Computed values

- YCoZn4 (space group F-43m), at 7.5 GPa: DFT (r2SCAN) computed band gap 0.35 eV
- CdZnSSe (space group P63mc): PBEsol+U computed band gap 1.14 eV; vs experimental value: Cd0.5Zn0.5S0.5Se0.5 (wurtzite, P63mc): band gap = 2.45 eV (film, 300 K, optical transmission)
- InGaCdO$_{4}$ (space group R3m): MS2 computed band gap 0.86 eV
- SmO$_{2}$ (space group C2/m): mTASK computed band gap 0.65 eV
- Pd$_{5}$SnTe$_{2}$ (space group I4/mmm), +2% equibiaxial strain in (001), other strain components zero: r2SCAN+D3(BJ) computed band gap 0.00 eV
- Ta$_{2}$Pt$_{3}$S$_{6}$Se$_{4}$ (space group P3m1): HSE06+D3(BJ) computed band gap 0.00 eV
- AuGaOS (space group P2$_{1}$/c): hybrid DFT (HSE06) computed band gap 2.80 eV
- As$_{2}$PTe$_{3}$ (space group Cm): HSE06+D3(BJ) computed band gap 0.00 eV
- NbSi$_{2}$ (space group Cmcm): r2SCAN+rVV10 computed band gap 0.00 eV; vs experimental value: NbSi2 (P6222): band gap = 0 eV (a metal, no gap)
- Ti$_{2}$InN MAX phase, -2.4% [1-100] uniaxial strain, lateral dimensions fixed: DFT (r2SCAN) computed band gap 0.00 eV; vs experimental value: unstrained Ti2InN (Cr2AlC type, P63/mmc): band gap = 0 eV (a metal, no gap)
- Bi4Te3 (space group R-3m), on the lattice of Bi4Se3: DFT (LDA) computed band gap 0.00 eV
- monoclinic TaNaI6 (space group C2/m, #12), (010) biaxial strain, ε∥ = +2%, ε⊥ = 0: mTASK computed band gap 1.92 eV
- K$_{2}$AlF$_{6}$ (space group P-3m1), at 20 GPa: LAK computed band gap 0.00 eV
- Ti$_{2}$MnIr$_{2}$CoAl$_{2}$ (space group P-4m2): LDA (VWN) computed band gap 0.00 eV
- CO$_{2}$ (space group Pnma): DD-r2SCANH computed band gap 12.05 eV
- Rb$_{2}$TeBr$_{2}$Cl$_{2}$I$_{2}$ (space group C2/m), uniaxial strain ∥ [010]: -1.5%: evGW0@r2SCAN computed band gap 3.55 eV